First-principles data

Calculations on Y6WO12 (R-3) with DFT-r2SCAN (remark: doubtful: it includes the strain energy of another functional's geometry) yield a ΔH_f of -3.67 eV/atom. In the lab, it shows a formation enthalpy of -6694 kJ/mol.
Calculations on AlTiBi2O6 (No. 123) with DFT-PBEsol (remark: doubtful: it includes the strain energy of another functional's geometry) yield a ΔH_f of -2.11 eV/atom.
With WC, we obtain for a 2D sheet of ZnCd2Cl6 an ionization potential (IP) of 7.98 eV.
Calculations on RuHf3N2 (No. 9) with r²SCAN+D3(BJ)-ATM (remark: doubtful: it includes the strain energy of another functional's geometry) yield a ΔH_f of -1.05 eV/atom.
With DFT-PBEsol, we obtain for LaRhSi3 (I4mm) (on the lattice of LaRhGe3) a c-axis resistivity–mean free path product of 19.30 10⁻¹⁶ Ω m².
With GW (G₀W₀@PBE), we obtain for BeLiAs (No. 129) (-2% uniaxial strain along [100]) a computed E_g^dir of 1.852 eV.
With PET-OMAD-S (machine-learned potential), we obtain for beta-silicon nitride (+1.6% biaxial strain in the (11-20) plane) a mean atomic volume of 10.7 A^3/atom. When unstrained Si3N4 (P63/m) is measured, the volume is 10.40 Å³/atom (295 K, diffraction).
Calculations on YbSi (No. 63) (-0.8% uniaxial strain along [100]) with r²SCAN+D3(BJ) yield a mean atomic volume of 22.3 A^3/atom.
Calculations on Ba2SrZr2SnO9 (P3m1) (-1% biaxial strain in the (0001) plane) with DFT-PBE yield an electron effective mass m* of 0.80 m₀.
With DFT-PBEsol, we obtain for Ga3N2Sb (No. 156) a density ρ of 6.370 g/cm3, a mean nearest-neighbour (NN) spacing of 2.172 angstrom, a lattice constant a of 3.167 angstrom, a unit cell dimension c of 21.55 angstrom and an average N-site bond length (4 nearest neighbors) of 1.947 angstrom.
Calculations on MgGeN2 (magnesium germanium nitride) (No. 156) with SevenNet-l3i5 (machine-learned potential) yield a wavenumber of the lowest-lying optical phonon at the Brillouin zone centre (negative if imaginary) of 151.3 1/cm.
With DFT-PBEsol, we obtain for TlSc3C (No. 221) a lattice constant a of 4.503 angstrom, a density ρ of 6.390 g/cm3 and a mean nearest-neighbour (NN) spacing of 2.438 angstrom. Experimentally, it has a = 4.517 Å (cubic antiperovskite).
Calculations on ScGe2SbTe5 (No. 156) (+1.2% uniaxial strain along [11-20]) with rev-vdW-DF2 yield an average strain perpendicular to the loading direction of -0.326 %.
With PBE+U, we obtain for VPd2O4 (No. 135) a net spin moment of 0.00 μB per atom.
With PET-OMat-S (machine-learned potential), we obtain for MnCoPtPd (Pmm2) a shear modulus (VRH average) of 72.53 GPa and a VRH-averaged elastic modulus E of 186.2 GPa.
Calculations on SnIn3Cu2Au2 (No. 25) (+2% biaxial strain in the (010) plane, other dimensions held) with DFT-r2SCAN yield a mean nearest-neighbour (NN) spacing of 2.733 angstrom, a shortest Cu–X distance (X in the first shell) of 2.676 angstrom and a largest Cu–ligand distance in the first coordination shell of 3.134 angstrom.